First-principles data

When β′-AuZn (+1% biaxial strain in the (001) plane) is calculated with DFT (PBE), the crystal density is 13.44 g/cm³, the mean nearest-neighbor separation is 2.762 angstrom, the shortest Zn–neighbor distance in the first coordination shell is 2.762 angstrom, the longest Zn–neighbour distance in the first coordination sphere is 2.762 angstrom and the out-of-plane strain normal to (001) is -2.027 %. We ran DFT (PBEsol) on Rb2SeBr6 in Fm-3m and found that its crystal density is 4.224 g/cm³, its mean nearest-neighbor separation is 2.821 angstrom, its cell parameter a is 10.47 angstrom and its average of the 12 shortest interatomic distances from the Rb site is 3.701 angstrom. We ran DFT (PBEsol) on tetragonal sodium borohydride in P4<sub>2</sub>/nmc, tetragonal (started as P-421c) and found that its crystal density is 1.194 g/cm³, its mean nearest-neighbor separation is 1.428 angstrom, its cell parameter a is 4.259 angstrom, its c lattice constant is 5.798 angstrom and its minimum pair distance r<sub>min</sub> around Na sites is 2.415 angstrom. Measurements on it find a = 4.332, c = 5.869 Å (10 K, neutron powder diffraction). Measurements on NaBH4 (cubic, Fm-3m) find a density of 1.074 g/cm³ (293 K). We ran DFT (PBE) on monoclinic ScGa<sub>4</sub>AlN<sub>6</sub> in Cm, monoclinic and found that its crystal density is 5.010 g/cm³, its mean nearest-neighbor separation is 1.948 angstrom, its cell parameter a is 5.642 angstrom, its unit cell dimension b is 9.768 angstrom, its c lattice constant is 5.231 angstrom and its conventional unit cell angle β is 90.11 °. When monoclinic ordered SbInSe<sub>1.5</sub>Te<sub>1.5</sub> in Pm, monoclinic is calculated with PBE+D3(BJ), the crystal density is 6.149 g/cm³, the mean nearest-neighbor separation is 2.795 angstrom, the cell parameter a is 10.80 angstrom, the unit cell dimension b is 4.090 angstrom, the c lattice constant is 13.36 angstrom and the conventional unit cell angle β is 90.83 °. We ran r2SCAN meta-GGA on monoclinic ordered Ti<sub>0.75</sub>Zr<sub>0.25</sub>O<sub>2</sub> in Pm, monoclinic and found that its crystal density is 2.847 g/cm³, its mean nearest-neighbor separation is 1.862 angstrom, its cell parameter a is 6.043 angstrom, its unit cell dimension b is 3.806 angstrom, its c lattice constant is 9.200 angstrom and its conventional unit cell angle β is 90.87 °. When NiAs-type titanium arsenide is calculated with DFT (PBEsol), the crystal density is 5.949 g/cm³, the mean nearest-neighbor separation is 2.579 angstrom, the cell parameter a is 3.608 angstrom, the c lattice constant is 6.081 angstrom and the average of the 8 shortest interatomic distances from the Ti site is 2.694 angstrom. In experiments on it, a = 3.64, c = 6.15 Å (β, NiAs type). When galena (lead sulfide) is calculated with DFT (PBE), the crystal density is 7.331 g/cm³, the mean nearest-neighbor separation is 3.004 angstrom, the cell parameter a is 6.007 angstrom and the average of the 6 shortest interatomic distances from the S site is 3.004 angstrom. Experimentally, PbS (Fm-3m) has a density of 7.5 g/cm³ (300 K) and a = 5.93 Å (powder X-ray diffraction). When L12 PdAu<sub>3</sub> is calculated with DFT (PBE), the crystal density is 16.81 g/cm³, the mean nearest-neighbor separation is 2.898 angstrom, the cell parameter a is 4.099 angstrom and the average of the 12 shortest interatomic distances from the Au site is 2.898 angstrom. When tetragonal IrNi<sub>3</sub>Si<sub>8</sub> in P4/mmm, tetragonal is calculated with r2SCAN meta-GGA, the crystal density is 6.069 g/cm³, the mean nearest-neighbor separation is 2.343 angstrom, the cell parameter a is 3.868 angstrom, the c lattice constant is 10.84 angstrom and the average of the 8 shortest interatomic distances from the Ir site is 2.436 angstrom. We ran DFT (PBE) on Bi-IV in Cmce and found that its crystal density is 10.64 g/cm³, its mean nearest-neighbor separation is 3.322 angstrom, its cell parameter a is 11.56 angstrom, its unit cell dimension b is 6.800 angstrom, its c lattice constant is 6.635 angstrom and its minimum pair distance r<sub>min</sub> around Bi sites is 3.297 angstrom. In experiments on Bi (Cmce), a = 4.53, c = 4.87 Å (film, 1 layer, 295 K, STM, on the paper's own axes). In experiments on Bi (R-3m), the density is 9750 kg/m³ (at STP). We ran DFT (PBEsol) on rhombohedral Zr<sub>2</sub>HfNb<sub>2</sub>N<sub>5</sub> in R3m, rhombohedral and found that its crystal density is 9.181 g/cm³, its mean nearest-neighbor separation is 2.221 angstrom, its cell parameter a is 3.164 angstrom, its c lattice constant is 38.61 angstrom and its average of the 6 shortest interatomic distances from the Hf site is 2.220 angstrom.